With MS0, we obtain for alpha-GeTe (R3m, no. 160) (+1% uniaxial strain along [11-20]) a volume of 26.3 Å³/atom. In the lab, unstrained GeTe (Fm-3m) shows a volume of 27.16 Å³/atom (diffraction). Calculations on Nb2AlC (R-3m, no. 166) (+3% biaxial strain in the (0001) plane) with PBEsol yield a volume of 15.1 Å³/atom. Calculations on LaHTeS (Pm, no. 6) with rev-vdW-DF2 yield a volume of 26.2 Å³/atom. Calculations on r-BN (R3m) (at 1.5 GPa) with r2SCAN+rVV10 yield a volume of 8.5 Å³/atom. Experiment gives BN (F-43m) at ambient pressure a volume of 5.91 Å³/atom (diffraction). With optB86b-vdW, we obtain for VCrB2 (Amm2, no. 38) (at 5 GPa) a volume of 8.5 Å³/atom. With SG4, we obtain for Sn3Pb5 (P-43m, no. 215) a volume of 38.7 Å³/atom. With r2SCAN, we obtain for Au3Ag4 (Immm, no. 71) a volume of 17.4 Å³/atom. With PET-OMAD-S (machine-learned potential), we obtain for ordered Mg0.75Zn0.25O (P-6m2, no. 187) (+2% uniaxial strain along [11-20]) a volume of 11.2 Å³/atom.